Simulation summary

MoAlSi (space group P3212, trigonal), (0001)-oriented surface, 4.4-Å-thick slab; DFT (PBEsol); calculated band gap Eg 0.00 eV
Na2LiSbO4 (space group P-6m2), neutral Li-on-Na antisite, under -1% of biaxial strain in the (0001) plane (on the ordered crystal's own axes), 32-atom cell; HSE06 hybrid DFT; calculated HOMO-LUMO energy gap ΔEHL 0.000 eV
GeIn2Te4 (space group R3m, rhombohedral), two-dimensional crystal, 1 monolayer; DFT-LDA; density of states N(E) averaged over approximately EF ± 0.2 eV 0.258 states/eV per atom
ordered Cd0.5Hg0.5Se (space group P3m1, trigonal), (11-20)-oriented surface, 8.7-Å-thick slab; PW91; ionization potential 5.58 eV
GaAlP2 (space group P3m1), (11-20) surface, 9.7 Å film; PBE0@PBE; electron affinity 3.43 eV
orthorhombic BaTiO3, neutral Ba vacancy, +2.4% biaxial strain in the (001) plane, 30-atom supercell; DFT-LDA (remark: doubtful: the moment doesn't fit the electron count, so bands are partly filled on this k-mesh); calculated largest gap near EF 2.045 eV; calculated HOMO-LUMO energy gap ΔEHL 0.000 eV; vs measured: undoped BaTiO3 (perovskite, P4mm): band gap = 3.3 eV (approximate)
In5PAs3Sb (space group R3m, rhombohedral), (11-20)-oriented surface, 8.7-Å-thick slab; DFT (PBEsol); surface energy γ 0.48 J/m²
wurtzite BeTe (space group P63mc, hexagonal), (11-20)-oriented surface, 8.0-Å-thick slab; HSE06 hybrid DFT; ionization potential 6.08 eV
In2Ga2Al2SbAs5 (space group C2, monoclinic); MACE-MPA-0 (machine-learned potential); formation enthalpy -0.30 eV per atom
NiFe (space group P2/m, monoclinic); EAM (force field); mean atomic volume 10.5 Å3/atom; vs measured: NiFe (P4/mmm): volume = 11.49 Å³/atom (diffraction)
rock-salt InAs (space group Fm-3m); DFT (PBEsol); mean atomic volume 22.6 Å3/atom; vs measured: InAs (F-43m): volume = 27.79 Å³/atom (diffraction)
zinc-blende AlAs (space group F-43m), (110) surface, 12.2 Å film; HSE06+D3(BJ); calculated direct band gap 2.310 eV; vs measured: bulk AlAs (F-43m): smallest direct gap = 3.0 eV (298 K)
CdZn2S2Se (space group P3m1, trigonal); Stillinger-Weber (force field); mean atomic volume 22.2 Å3/atom
MoPt2-type VPt2 (space group Immm, orthorhombic), (010)-oriented surface, 7.6-Å-thick slab; DFT (PBE); WF 4.77 eV
In3Se2S, sheet; HSE06@PBE (remark: doubtful); ionization potential 6.43 eV
In2GaP3 (space group Imm2, orthorhombic), (010)-oriented surface, 6.1-Å-thick slab; HSE06@PBE; electron affinity 4.26 eV
vacancy-ordered double perovskite Cs2SnCl6 (space group Fm-3m); DFT (PBEsol); G_Hill 6.03 GPa; E_Hill 15.26 GPa; stiffness matrix element C11 17.03 GPa; stiffness matrix element C12 7.76 GPa; stiffness matrix element C44 7.19 GPa; νH 0.266
HfGeO4 (space group Cmmm, orthorhombic), (100)-oriented surface, 9.7-Å-thick slab; r2SCAN meta-GGA; ionization potential 8.04 eV
In (space group Fm-3m, cubic), (110)-oriented surface, 9.8-Å-thick slab; DFT (PBE); WF 3.82 eV; vs measured: In (tetragonal, In type, I4/mmm): work function = 4.08 eV
3R-NbS2; DFT-LDA; density of states N(E) averaged over approximately EF ± 0.2 eV 0.857 states/eV per atom; mean Fermi speed 2.556 10⁵ m/s
Cs8N2BrCl (space group F-43m, cubic); MACE-MPA-0 (machine-learned potential) (remark: doubtful: the cell and its end members may not have kept one structure); ΔH_mix relative to Cs4NBr (P-43m) and Cs4NCl (P-43m) 3.298 meV per atom
IrPdSi2 (space group Pmn21); DFT (PBEsol); bulk elastic modulus 208 GPa
orthorhombic GeS, two-dimensional crystal, 4-layer slab; DFT-LDA; electron affinity 3.86 eV; vs measured: GeS (Pnma): electron affinity = 4.11 eV (photoemission ionisation energy minus band gap)
Sr3NbTi2O9 (space group P4/mmm, tetragonal); DFT (PBE); unit-cell edge length a 3.986 Å; lattice constant c 11.96 Å
alpha-Ga2O3 (space group R-3c), (0001) surface, 6.7 Å film; rVV10; ionization potential 7.35 eV
In2SeS (space group P63mc), sheet, 1 layer; r²SCAN+D3(BJ) (remark: doubtful); electron affinity 4.38 eV
SnGe (space group R-3m), Ga substituting for Sn, 1 in 14; PET-OMat-S (machine-learned potential); substitution energy -0.03 eV
ordered GaP0.5Sb0.5 (space group P3m1, trigonal), (11-20)-oriented surface, 8.1-Å-thick slab; DFT (PBE) (remark: doubtful: it includes the strain energy of another functional's geometry); surface energy γ 0.35 J/m²
SnGeSi2O8 (space group Cmm2, orthorhombic), neutral Sn-on-Si antisite defect (site 1 of 2), 24 atoms per supercell; RPBE+D3; calculated largest gap near EF 2.789 eV; calculated HOMO-LUMO energy gap ΔEHL 2.789 eV
hexagonal Ag2O, (10-11)-oriented surface, 12.1-Å-thick slab; MACE-MPA-0 (machine-learned potential); surface energy γ 0.58 J/m²
GeSi7 (space group Cmm2); PET-MAD-S 1.6 (machine-learned potential); mean atomic volume 21.6 Å3/atom
AuAl (space group P21/m, monoclinic), (010)-oriented surface, 8.7-Å-thick slab; DFT (PBE); density of states N(E) averaged over approximately EF ± 0.4 eV 0.330 states/eV per atom